First-principles data

At the GGA-PBEsol level, In3P2As (#21) shows a highest Γ-point phonon frequency of the simulation cell of 320.1 cm-1.
At the PBEsol+U level, SrIrO6I (P312) (remark: without LO-TO splitting) shows a highest-frequency Γ mode without LO–TO splitting of 667 cm-1.
According to GGA-PBEsol, β-gallium oxide (at 5 GPa) (remark: without LO-TO splitting) has a highest-frequency Γ mode without LO–TO splitting of 756 cm-1. As measured, Ga2O3 (monoclinic beta, C2/m) at ambient pressure has a highest zone-centre phonon of 766.9 cm⁻¹ (single crystal, 293 K, polarized micro-Raman).
According to GGA-PBEsol, FeCoNiPt (Pmmm) has a total magnetic moment per atom of 1.39 μB per atom. Measurements on FeCoNiPt (alloy, Fm-3m) find a saturation moment per atom of 1.452 μB (50 K, isothermal magnetization).
According to GGA-PBEsol, Sn3Ge2Si3 (P3m1) (at 2 GPa) has a frequency of the lowest Γ-point optical mode (negative values denote imaginary frequencies) of 29.62 cm-1.
According to rev-vdW-DF2, Ca2Pd2Si (Immm) (remark: doubtful) has a density of electronic states g(E) within roughly 0.2 eV on either side of the Fermi level of 0.493 states/eV per atom.
At the r²SCAN level, L12 FePd3 (#221) shows a density of electronic states g(E) within roughly 0.4 eV on either side of the Fermi level of 0.707 states/eV per atom, a spin polarization near E_F of -46.11 %, a highest Γ-point phonon frequency of the simulation cell of 256.2 cm-1 and a max. atomic spin moment m_s of 3.575 μB. When FePd3 (Pm-3m) is measured, the ordered moment is 3.1 μB (Cu3Au type, for Fe, atomically ordered, neutron diffraction).
According to r²SCAN, BaMgAl (#139) (-2% uniaxial strain along [110]) has a length of lattice vector a of 4.825 angstrom, a unit-cell parameter c of 16.38 angstrom, a mass per unit volume of 3.288 g/cm^3, an average nearest-neighbour interatomic distance of 3.119 angstrom, a shortest Ba–X distance (X in the first shell) of 3.605 angstrom and a longest Ba bond length in the first coordination shell of 4.271 angstrom.
At the PBEsol+SOC level, VCrO2 (#166) (on the lattice of VMoO2) shows a total magnetic moment per atom of 0.75 μB per atom.
At the r²SCAN level, MgSnCl6 (#148) (remark: without LO-TO splitting) shows a highest-frequency Γ mode without LO–TO splitting of 312 cm-1.
According to PET-OMAD-S (machine-learned potential), SrAgI3Br3 (#1) has an average volume per atom of 39.8 Å³ per atom.
According to LDA, PbCdSn2Se4 (#10) (+1.6% biaxial strain in the (001) plane, other dimensions held) has an E_strain of 5.325 meV atom⁻¹ and an average in-plane stress (σ_xx + σ_yy)/2 (tensile > 0) of 2.050 GPa.
According to LDA, CsKSb2SSe3 (#1) has a CBM effective mass of 0.48 m_0.
According to SOGGA, Cs2RbPF6 (Fm-3m) has a hole eff. mass (directional harmonic avg.) of 1.565 m_0, a shear modulus (VRH average) of 12.00 GPa, a Hill-averaged Young's modulus of 32.27 GPa, an elastic modulus C11 of 67.21 GPa and an elastic modulus C12 of 18.25 GPa.
At the SevenNet-l3i5 (machine-learned potential) level, ZrNbAl (#194) shows an elastic modulus C44 of 11.09 GPa, a Poisson's ratio (Voigt–Reuss–Hill average) of 0.436, a longitudinal wave velocity of the polycrystalline aggregate of 5.020 km s⁻¹, a polycrystalline shear wave velocity of 1.694 km s⁻¹ and a Debye temperature (elastic) of 215.3 K.
At the r²SCAN level, Li3Zn (#225) shows a density of electronic states g(E) within roughly 0.2 eV on either side of the Fermi level of 0.429 states/eV per atom, a Fermi-surface average of v_F of 7.954 10⁵ m/s, an isotropically averaged Drude plasma energy of 6.965 eV and a direction-averaged ρλ of 8.991 10⁻¹⁶ Ω m².